First-principles data

Calculations on InGa3S4 (space group Pm) with GW (G0W0 from PBE) yield a computed bandgap energy of 2.7 eV.

With HSEsol, we obtain for cubic perovskite BTO a computed bandgap energy of 3.1 eV. In the lab, BaTiO3 (Pm-3m) shows a band gap of 3.41 eV (thermal gap from high-temperature equilibrium conductivity (above 600 C), conductivity minimum vs PO2).

Calculations on the rutile germania (100) surface (space group P4₂/mnm, #136) (6.7 Å thick film) with DFT (LDA) yield a computed bandgap energy of 2.1 eV. As measured, bulk GeO2 (rutile, P42/mnm) has an optical gap of 5.35 eV (direct-allowed transition).

Calculations on a nanosheet of BN (boron nitride) (space group P6̄m2, #187) (3 layers thick) with HSE06@PBE yield a computed bandgap energy of 5.8 eV. When BN (P-6m2) is measured, the optical gap is 6.1 eV (film, 1 layer, 10 K, deep-UV reflectance and photoluminescence).

Calculations on the (10-10) surface of Pt2CuAl6 (space group P-3m1) (14.3 Å film) with DFT-PBE yield a computed bandgap energy of 0.0 eV.

With DFT-PBEsol, we obtain for a (100)-oriented film of TaZrN (thickness of about 8 Å, with substitution of the outermost Zr by Nb) a computed bandgap energy of 0.0 eV.

With DFT (LDA), we obtain for the NiAl₅ (100) surface (space group C2/m, #12) (20.0 Å thick film) a computed bandgap energy of 0.0 eV.

With DFT-PBE, we obtain for the (100) surface of Y2Sc2InN5 (space group C2/m) (14.4 Å film) a computed bandgap energy of 0.0 eV.